## trigonal ordered MgS₀.₅Te₀.₅ [P3m1, trigonal], uniaxially strained by -3% along [0001]
PBEsol results
volume: 27.3 Å³ per atom

## monoclinic Ag₃AlGa₂O₆ [C2/m, monoclinic], uniaxially strained by +1% along [001]
HSE06 results
calculated smallest direct gap: 2.486 eV

## rutile MoO2 [P42/mnm]
WC results
volume: 11.2 Å³ per atom
experimental value: volume 11.02 Å³/atom (diffraction)

## orthorhombic Zr₂PtSi₂ [Immm, orthorhombic]
r2SCAN+SOC results
volume: 16.9 Å³ per atom

## Zr4TiZn [P4/mmm]
r²SCAN results
volume: 20.7 Å³ per atom

## tetragonal MnRh₂Al₃ [P4/mmm, tetragonal], (110) plane strained biaxially by +2%
PBEsol+DMFT results
largest persistent d-electron local moment in the paramagnet: 2.663 μB
maximum equal-time d-shell moment: 3.034 μB

## ZnY2GeO6 [R-3]
PBEsol results
compression modulus: 142 GPa

## 1T-VSe₂, (0001) plane strained biaxially by -1.6%
LDA results
remark: doubtful
lowest zone-center optical phonon frequency (negative if imaginary): 154.3 cm^-1